DFT results

Task: estimate the r2SCAN result for the (112) surface of ErFe2Co2B (Cmm2).
Answer: γ_surf 2.34 J/m²

As measured, MgB2 (P6/mmm) has a bulk modulus of 151 GPa (X-ray powder diffraction in diamond anvil cell).
Task: estimate the r²SCAN+rVV10 result for AlB2-type MgB2.
Answer: bulk elastic modulus 154 GPa

Q: What does an independent-particle absorption spectrum (r²SCAN, shifted to HSE06's gap) give for orthorhombic Ba2In2O5 (Ima2)?
A: The calculated absorption onset relative to the band gap is 0.80 eV, the Δn at 589 nm is 0.094 and the optical constant n at 589 nm is 2.06.

Task: estimate the r2SCAN result for rhombohedral Hf3TaC4 (R-3m).
Answer: transport spin polarisation P_t (negative for minority spin) 0.00 %, minimum directional plasma frequency 4.60 eV, ω_p (maximum over directions) 5.04 eV, ρ × λ 15.6 10⁻¹⁶ Ω m², ρλ along the best axis 14.6 10⁻¹⁶ Ω m² and resistivity–mean free path product along the least favorable axis 18.0 10⁻¹⁶ Ω m²

Q: What does r²SCAN, from the Fermi surface give for AlB2-type NbB2 (P6/mmm)?
A: The average plasma frequency is 8.68 eV.

Q: What does PBEsol, Reuss's bound at 300 K give for monoclinic BaMn2O(PO4)2 (C2)?
A: The B_R (300 K, PBEsol) is 55.7 GPa.

Experimentally, Ru (P63/mmc) has a density of 12.2 g/cm³ (hcp, 293 K) and a cohesive energy of 640 kJ/mol, or 6.63 eV per atom (standard atomization enthalpy).
Q: What does r2SCAN give for hcp Ru (P6_3/mmc)?
A: The crystallographic density D_x is 12.44 g cm⁻³, the E_hull (compound itself excluded from the hull) is 1 meV per atom, the cohesion energy is 6.30 eV per atom and the D(E_F) is 0.77 per eV per atom.

Q: What does time-dependent LDA give for orthorhombic V5GaC2 (Immm)?
A: The main peak position of the TDDFT energy-loss function is 22.5 eV.